full-Heusler Sr2AuBi, same cell size and shape as Sr2AuSb by PBE0 -> computed min. direct gap 1.179 eV
BeSnP2 (I-42d, tetragonal) by r²SCAN -> computed min. direct gap 1.402 eV
InBPSb (R3m), -0.5% uniaxial strain along [0001] by HSE06 -> computed min. direct gap 1.257 eV
SrPb4Se5 (Immm, orthorhombic), same cell size and shape as SrSn4Se5 by HSE06 -> computed min. direct gap 1.239 eV
MgZnS2 (R3m, rhombohedral) by PBEsol -> computed min. direct gap 2.367 eV
K2Li2PtO4 (C2/m, monoclinic), under uniaxial strain of -0.5% in the [001] direction by HSE06 -> computed min. direct gap 3.301 eV, strain energy 0.085 meV per atom, axial stress under uniaxial loading (tensile positive) -0.477 GPa
delafossite AgInO2 (R-3m, rhombohedral), (11-20)-plane biaxial strain: +1.6%, cell clamped out of plane by HSE06 -> computed min. direct gap 2.385 eV [measured: unstrained AgInO2 (3-layer polytype, R-3m): smallest direct gap = 3.0 eV (powder, diffuse reflectance)]
LiSnN (P6_3mc, hexagonal) by HSE06 -> computed min. direct gap 2.391 eV
MgZnSSe (Pmm2) by DD-r²SCANH -> computed min. direct gap 3.769 eV
Ga4C3 (R-3m, rhombohedral), -0.8% isotropic strain within the (0001) plane by GW (G₀W₀@r²SCAN) -> computed min. direct gap 2.118 eV
HgSc2Se2Te2 (C2) by HSE06 -> computed min. direct gap 2.053 eV
CaSnBr4 (C2/m, monoclinic) by HSE06 -> computed min. direct gap 3.388 eV
SiO2 (P21), at 4 GPa by SCAN+rVV10 -> computed min. direct gap 6.469 eV [measured: SiO2 (P42/mnm) at ambient pressure: optical gap = 8.75 eV (single crystal, 290 K, optical absorption threshold)]
In3Ga2AlN6 (P3m1, trigonal) by HSE12s -> computed min. direct gap 1.365 eV
Sr2CdBi2 (Cmc2_1, orthorhombic), same cell size and shape as Sr2CdSb2 by LDA (remark: doubtful: the gap is so narrow that the bands may be crossed or inverted) -> computed min. direct gap 0.035 eV
LaO2 (Amm2, orthorhombic) by HSE06 -> computed min. direct gap 4.841 eV
NaSe (R3m, rhombohedral) by GLLB-SC -> computed min. direct gap 1.519 eV
zinc blende SiGe, +3% [001]/[110] shear strain by HSE03 -> computed min. direct gap 2.151 eV
rock salt AlN, -1.2% isotropic strain within the (001) plane by LDA -> computed min. direct gap 5.970 eV [measured: AlN (F-43m): smallest direct gap = 5.93 eV (film, spectroscopic ellipsometry)]
Cs4InF5 (I4, tetragonal) by DD-PBE0 -> computed min. direct gap 6.465 eV
Mg5ZnO6 (P-3m1, trigonal), +2.25% isotropic strain within the (0001) plane by revM11 -> computed min. direct gap 11.23 eV
Mg3BN3 (P6_3/m, hexagonal), at 9 gigapascals by rev-vdW-DF2 -> computed min. direct gap 2.878 eV
zinc blende ZnTe, +2.25% [001]/[110] shear strain by LDA -> computed min. direct gap 1.208 eV [measured: unstrained ZnTe (zincblende, F-43m): band gap = 2.28 eV (300 K)]
Cs2AuBr (R-3m, rhombohedral), same cell size and shape as Cs2AuCl by PBEsol -> computed min. direct gap 3.102 eV